ordered Hf<sub>0.5</sub>Ti<sub>0.5</sub>Pd<sub>3</sub> [P6<sub>3</sub>/mmc, #194] was studied in MS2, where its volume equals 15.0 Å³/atom.
Within r2SCAN, the (001) face of VSbO<sub>4</sub> (vanadium antimonate) [Pnna, #52] is found to have a surface energy of 0.41 J/m2.
Within r2SCANh, CoSbS (cobalt sulfoantimonide) [P2<sub>1</sub>3, #198] is found to have a volume of 16.5 Å³/atom. Experimentally, CoSbS (Pmn21) has a volume of 17.15 Å³/atom (diffraction).
Zn<sub>2</sub>Si<sub>2</sub>AsP<sub>3</sub> [C2, #5] was studied in HSE06, where its formation energy equals -0.36 eV/atom.
Within r2SCAN, pseudobrookite iron(III) titanate is found to have a formation energy of -2.27 eV/atom. Measurements on Fe2TiO5 (Cmcm) find a formation enthalpy of -1753.5 kJ/mol (pseudobrookite, 298 K).
CuZn2AlS4 [I-42m] was studied in HSE06, where its magnetic moment equals 0.00 μB/atom.
Within PBEsol, Nb<sub>5</sub>Pd<sub>4</sub>P<sub>4</sub> [I4/m, #87] is found to have a volume of 14.7 Å³/atom. Experiment gives it a volume of 14.86 Å³/atom (295 K, diffraction).
Within HSE06, La3InO6 [Cmc21] is found to have a theoretical least direct gap of 4.41 eV.